Task: estimate the r²SCAN result for Sn3S2Se (space group P-3m1).
Answer: stiffness matrix element C44 48.24 GPa, Poisson's ratio from the Hill-averaged bulk and shear moduli 0.261, longitudinal acoustic velocity (polycrystalline average) 4.269 km/s, S-wave velocity of the polycrystalline material 2.427 km/s and Debye temperature from elastic wave velocities 273.3 K

Q: What does PBEsol give for AuAgMg2 (space group Fm-3m)?
A: The stiffness matrix element C44 is 59.29 GPa and the Poisson's ratio from the Hill-averaged bulk and shear moduli is 0.328.

Task: estimate the SevenNet-l3i5 (machine-learned potential) result for Sn2CdS3 (space group P-3m1).
Answer: stiffness matrix element C44 20.62 GPa

Task: estimate the PET-OMat-S (machine-learned potential) result for YGaN2 (space group P4/mmm).
Answer: stiffness matrix element C44 104.2 GPa

When InSb (F-43m) is measured, the Poisson's ratio is 0.298 (isotropic average of measured elastic constants), the longitudinal speed of sound is 3.7 km/s and the transverse speed of sound is 1.91 km/s (293 K). When InSb (sphalerite, F-43m) is measured, the Vickers hardness is 220 kgf/mm² (square pyramid, H50). When InSb (zincblende, F-43m) is measured, the Debye temperature is 203 K (300 K).
Q: What does PBE give for wurtzite InSb (remark: doubtful)?
A: The stiffness matrix element C44 is 15.56 GPa, the Poisson's ratio from the Hill-averaged bulk and shear moduli is 0.278, the Vickers hardness (empirical model) is 2.910 GPa, the longitudinal acoustic velocity (polycrystalline average) is 3.408 km/s, the S-wave velocity of the polycrystalline material is 1.889 km/s and the Debye temperature from elastic wave velocities is 189.1 K.

Q: What does SevenNet-l3i5 (machine-learned potential) give for GeSi2C2Sn (space group P3m1)?
A: The stiffness matrix element C44 is 20.63 GPa.

Q: What does MACE-MPA-0 (machine-learned potential) give for MgCdZnO3 (space group P3m1)?
A: The stiffness matrix element C44 is 20.13 GPa, the Poisson's ratio from the Hill-averaged bulk and shear moduli is 0.379, the longitudinal acoustic velocity (polycrystalline average) is 5.292 km/s, the S-wave velocity of the polycrystalline material is 2.334 km/s and the Debye temperature from elastic wave velocities is 327.3 K.

Task: estimate the GFN1-xTB (tight binding) result for ordered GaP0.5As0.5 (space group P3m1).
Answer: stiffness matrix element C44 29.40 GPa, Poisson's ratio from the Hill-averaged bulk and shear moduli 0.276, Vickers hardness (empirical model) 4.988 GPa, longitudinal acoustic velocity (polycrystalline average) 4.933 km/s, S-wave velocity of the polycrystalline material 2.743 km/s and Debye temperature from elastic wave velocities 318.9 K